{"formula": "Ti2VW", "sg": "Fm-3m, No. 225", "xc": "r²SCAN+rVV10", "E_form [eV/atom]": 0.0}
{"formula": "LiSr3AlAs2Se2", "sg": "P2/m", "xc": "r²SCAN+rVV10", "E_form [eV/atom]": -1.6}
{"formula": "ScTa5O14", "sg": "C2, No. 5", "xc": "DFT-r2SCAN", "E_form [eV/atom]": -3.2}
{"formula": "copper(II) metavanadate (CuV2O6)", "sg": "Pbcn, No. 60", "xc": "DFT-r2SCAN", "E_form [eV/atom]": -2.1}
{"formula": "Nb4W4CuHg", "sg": "C2/m, No. 12", "xc": "DFT-r2SCAN", "E_form [eV/atom]": 0.0}
{"formula": "La4Pb3", "sg": "I-43d", "xc": "DFT-r2SCAN", "E_form [eV/atom]": -0.8, "measured": "formation enthalpy = -489.1 kJ/mol (300 K, direct isoperibol calorimetry)"}
{"formula": "aluminium orthovanadate (AlVO4)", "sg": "P-1, No. 2", "xc": "r²SCAN+U", "E_form [eV/atom]": -2.8}
{"formula": "Bi2W3O12", "sg": "C2/c, No. 15", "xc": "DFT-HSE06", "E_form [eV/atom]": -1.9}
{"formula": "LaHfTaO6", "sg": "Pmn21, No. 31", "case": "NSP calculation", "xc": "DFT-HSE06", "E_form [eV/atom]": -3.4}
{"formula": "AlV(P2O7)2", "sg": "P21/c, No. 14", "xc": "r²SCAN+rVV10", "E_form [eV/atom]": -2.5}
{"formula": "B1 lanthanum monophosphide", "xc": "DFT-r2SCAN", "E_form [eV/atom]": -1.8, "measured": "formation enthalpy = -72.2 kcal/mol (NaCl type)"}
{"formula": "K3DySc2O6", "sg": "P63/mcm, No. 193", "xc": "DFT-HSE06", "E_form [eV/atom]": -2.8}
{"formula": "SrLaMnAlO6", "sg": "P63/mmc, No. 194", "xc": "r²SCAN+rVV10", "E_form [eV/atom]": -3.2}
{"formula": "SmPd6Ge4", "sg": "P-6m2, No. 187", "xc": "DFT-r2SCAN", "E_form [eV/atom]": -0.7}
{"formula": "CaBiMn2GaO8", "sg": "P21/m, No. 11", "xc": "r²SCAN+rVV10", "E_form [eV/atom]": -2.2}
{"formula": "Ba2Ce4Ru11", "sg": "P-3m1", "xc": "DFT-r2SCAN", "E_form [eV/atom]": -0.1}
{"formula": "CsKIn2F6", "sg": "Pmn21, No. 31", "xc": "r²SCAN+rVV10", "E_form [eV/atom]": -2.8}
{"formula": "SrSnSiO5", "sg": "C2/c, No. 15", "xc": "DFT-HSE06", "E_form [eV/atom]": -2.6}
{"formula": "Ga2OSe2", "sg": "R-3m, No. 166", "xc": "rev-vdW-DF2", "E_form [eV/atom]": -0.9}
{"formula": "barium aluminum niobate (Ba2AlNbO6)", "sg": "Pmc21, No. 26", "xc": "DFT-r2SCAN", "E_form [eV/atom]": -3.1}
{"formula": "tungsten triboride (WB3)", "sg": "P63/mmc, No. 194", "xc": "DFT-r2SCAN", "E_form [eV/atom]": -0.3}
{"formula": "CsMoTcO7", "sg": "Pmn21, No. 31", "xc": "r²SCAN+U+rVV10", "E_form [eV/atom]": -1.9}
{"formula": "Sb2As2OSe2S3", "sg": "P21, No. 4", "xc": "r²SCAN+D4", "E_form [eV/atom]": -0.4}
{"formula": "chromium aluminium carbide MAX phase", "xc": "DFT-PBEsol", "E_form [eV/atom]": -0.2}
{"formula": "Tl3LuInAlCl18", "sg": "P21212, No. 18", "xc": "r²SCAN+rVV10", "E_form [eV/atom]": -1.4}
{"formula": "Ta2Pt", "sg": "P4/nmm, No. 129", "xc": "DFT-r2SCAN", "E_form [eV/atom]": -0.5}
{"formula": "TaNb11Si11B", "sg": "Imm2, No. 44", "xc": "DFT-r2SCAN", "E_form [eV/atom]": -0.6}
{"formula": "ReAu11Bi6Sb12Te6", "sg": "P-3, No. 147", "xc": "DFT-r2SCAN", "E_form [eV/atom]": 0.0}
{"formula": "NiRh3Al5O", "sg": "P-4m2, No. 115", "xc": "DFT-r2SCAN", "E_form [eV/atom]": -1.3}
{"formula": "RbB4CN3", "sg": "P63/mmc, No. 194", "xc": "DFT-r2SCAN", "E_form [eV/atom]": -1.0}
{"formula": "Sr5Ti2O9", "sg": "I4/mmm", "xc": "r²SCAN+U", "E_form [eV/atom]": -3.3}
{"formula": "barium cuprate (BaCuO2)", "sg": "Cmcm, No. 63", "xc": "r²SCAN+U+rVV10", "E_form [eV/atom]": -1.9}